formula	space group	measured	functional	remark	formation energy [eV per atom]
rhombohedral CdF6Pb	#148	-	PET-MAD-S 1.6 (machine-learned potential)	-	-2.26
rhombohedral Al4As2GaP3	#160	-	hybrid DFT (HSE06)	-	-0.65
tetragonal Nb2Pb	#139	-	SevenNet-0 (machine-learned potential)	-	0.16
pyrochlore Hf2La2O7	-	-	DFT-PBEsol	-	-3.60
monoclinic FKO4SZn	#15	-	PBEsol+D3	-	-1.92
monoclinic In3La2ScTe6	#8	-	TM	doubtful: it includes the strain energy of another functional's geometry	-0.91
tetragonal RuSc4	#87	-	DFT (r2SCAN)	-	-0.31
Cu3In2GaO6	C2/m	-	DFT-PBEsol	-	-1.22
RaAs2O6	P-31m	-	r2SCAN+D3(BJ)	-	-1.91
TiNb2	P63/mmc	-	DFT (LDA)	-	0.13
trigonal Se2SnTe2W	#156	-	hybrid DFT (HSE06)	doubtful: it includes the strain energy of another functional's geometry	-0.10
cubic In2Lu6O	#225	-	LAK	doubtful: it includes the strain energy of another functional's geometry	-0.87
tetragonal HgSeTe4Zn4	#82	-	PBEsol+D3(BJ)	doubtful: it includes the strain energy of another functional's geometry	-0.29
hexagonal GaInPd2Ti2	#187	-	optB88-vdW	doubtful: it includes the strain energy of another functional's geometry	-0.50
rhombohedral La2O6VZn	#148	-	MS-PBEl	doubtful: it includes the strain energy of another functional's geometry	-2.74
TiWRu4Al2	P4/mmm	-	PET-OMAD-S (machine-learned potential)	-	-0.64
monoclinic SeTe3Zr4	#5	-	PET-OMat-S (machine-learned potential)	-	-0.97
orthorhombic Cu2MgS2Se2Si	#42	-	SOGGA11	doubtful: it includes the strain energy of another functional's geometry	-0.50
cubic Au3In	#221	-	DFT (r2SCAN)	-	-0.12
Cs2CdSnI6	Fm-3m	-	MS2	doubtful: it includes the strain energy of another functional's geometry	-1.11
tetragonal La2Ni3P4	#115	-	LAK	doubtful: it includes the strain energy of another functional's geometry	-0.99
trigonal HfS6V2	#162	-	DFT (LDA)	doubtful: it includes the strain energy of another functional's geometry	-1.17
Sc2SeS	R-3m	-	DFT (r2SCAN)	-	-2.01
Mg3ZnSi2	Pn-3m	-	PET-OMat-S (machine-learned potential)	-	-0.07
trigonal Mg2O8P2Sr	#147	-	WC	-	-2.79
3R-MoTe2	-	MoTe2 (P21/m): formation enthalpy -0.2902 eV/atom (powder, 298.15 K, quoted from O'Hare and Hope)	DFT (LDA)	-	-0.21
hexagonal Ni2SrZn3	#191	-	hybrid DFT (HSE06)	doubtful: it includes the strain energy of another functional's geometry	-0.21
rhombohedral NbW6	#166	-	MACE-MPA-0 (machine-learned potential)	-	-0.04
SrCu2	I41/amd	-	PET-MAD-S 1.6 (machine-learned potential)	-	-0.05
monoclinic Li2Na2O4Zr	#12	-	DFT (r2SCAN)	-	-2.56
antiperovskite Mg3NAs	Pm-3m	-	DFT-PBEsol	-	-0.81
orthorhombic Be3HgSTe3	#38	-	vdW-DF2	-	-0.36